B4Ba4CaMnO28Si8 (space group Fmm2), (1 0 0) facet / DFT (r2SCAN) (remark: perhaps lowered by a distortion) / E_surf 1.2 J m⁻²
ErFe9Nb2 (space group R-3m), (10-11) facet / DFT (r2SCAN) / E_surf 2.4 J m⁻²
Ti2AlGe3 (space group Amm2) / DFT (r2SCAN) / total magnetic moment per atom 0.0 Bohr magnetons per atom
O5Sn2W (space group P21/c) / a learned potential, on slabs that it relaxed and DFT didn't / average surface energy of the equilibrium crystal shape from slabs relaxed with a machine-learned potential rather than DFT 0.27 J m⁻² / Wulff area fraction of the main facet family from slabs relaxed with a machine-learning potential but not with DFT 43 % / equilibrium morphology flatness from MLFF-optimised slabs without DFT re-optimisation 1.35 / equilibrium crystal shape (ECS) elongation from MLFF-relaxed slabs without DFT relaxation 2.42 / sphericity Ψ of the Wulff construction from slabs optimized with a machine-learned interatomic potential and not with DFT 0.78
Hf4N5Nb (space group I4/m) / DFT (r2SCAN) / bulk modulus K 287 GPa
MoN2Ti (space group P63/mmc) / hybrid DFT (HSE06) / largest atomic magnetic moment 0.21 μ_B / μ0M 0.15 T
BiCl2O2Tb (space group P4mm) / r2SCAN+rVV10 / volume 17 Å3/atom
Cu3RbS2 (space group C2/m) / r2SCAN+rVV10 / volume 18 Å3/atom
AlCNSi (space group P3m1), O interstitial defect / the study of a defect (r2SCAN, against HSE06's band edges) / defect formation energy at mid-gap under the most favorable growth conditions 4.55 eV / formation energy of the interstitial with the Fermi level at midgap, referenced to the pure element 0.01 eV
AgGaSeTe (space group Cc) / r2SCAN+rVV10 / modulus of elasticity in shear 17 GPa / Young's modulus E 46 GPa
Ge2Zr (space group Cmcm), (0 0 1) facet / DFT (PBEsol) / E_surf 1.4 J m⁻²
AlCu2GaTe4 (space group I-4) / hybrid DFT (HSE06) / theoretical energy gap 1.6 eV [observed: AlCu2GaTe4 (alloy, I-42d): band gap = 1.65 eV (film, optical absorption)]
SSiTe (space group C2/m) / hybrid DFT (HSE06) / theoretical smallest direct band-gap energy Eg,dir 2.32 eV / theoretical band-gap energy (incl. SOC) 1.89 eV
CrGe7Sn24Te32 (space group R3m) / r2SCAN+rVV10 / density 6.29 g/cm3 / energy relative to competing phases 37 meV atom⁻¹ / E_coh per atom 3.26 eV/atom / density of states at the Fermi level 0.08 per eV per atom
AsRb2S3 (space group C2/m) / hybrid DFT (HSE06) / theoretical energy gap 2.9 eV
trigonal Bi2Ge2Te5, (0001) facet / r2SCAN+rVV10 / ionisation energy 5.2 eV
GeIn4Se4 (space group Pa-3), (1 1 1) facet / r2SCAN+rVV10 / E_surf 0.6 J m⁻²
Ba3P6Si4 (space group P21/m) / DD-RSH-CAM with spin-orbit coupling / theoretical energy gap 1.1 eV
Ag2SnTeS2 (space group Cmc21), (100) surface / HSE06, as a correction to r2SCAN+rVV10 / HSE06 ionization potential 5.66 eV / hybrid-functional (HSE06) electron affinity at the most stable facet 4.43 eV
N3O2Zr8 (space group C2/m), (1 0 0) facet / DFT (r2SCAN) / work function 4.3 eV
Gd2WO6 (space group P212121) / r2SCAN, with HSE06's ε∞ / highest zone-centre vibrational frequency including the LO shift 839 1/cm
Cu3Nb (space group Pmmn) / DFT (r2SCAN) / theoretical energy gap 0.0 eV
Co15Ho2Mn2 (space group R-3m) / DFT (r2SCAN) / E_form -0.1 eV/atom
Cu4S4Ti (space group I-42m), neutral Cu monovacancy / DFT (r2SCAN) / net moment change per monovacancy (ΔM_vac) 0.00 μ_B
L12 FePd3, (2 2 1) facet / DFT (r2SCAN) / work function 4.7 eV
Ti4ON4 (space group I4/m) / r2SCAN+rVV10 / density 4.87 g/cm3 / energy relative to competing phases 29 meV atom⁻¹ / E_coh per atom 6.78 eV/atom / density of states at the Fermi level 0.24 per eV per atom
Cs2Au3Sn2 (space group R-3m) / DFT (r2SCAN) / E_form -0.1 eV/atom
F10Tl4Zn3 (space group I4/mmm) / r2SCAN+rVV10 / total magnetic moment per atom 0.0 Bohr magnetons per atom
NbO3Rb (space group C2/m), (0 0 1) facet, slab: large / the study of adsorption in HSE06 (starting from r2SCAN's structures) (remark: at this coverage) / DFT-HSE06 adsorption energy of atomic hydrogen 0.76 eV
LaNi3B (space group Imma), (012) surface, no spin / r2SCAN+rVV10 / E_surf 1.9 J m⁻²
Bi2Ca3Te6 (space group R-3m), compare: mixture / DFT (LDA) / DFT-LDA atomic volume 31.37 Å3/atom / LDA formation energy -1.015 eV/atom
cubic Laves phase Al2La (space group Fd-3m), (2 1 0) facet / r2SCAN+rVV10 / E_surf 1.4 J m⁻²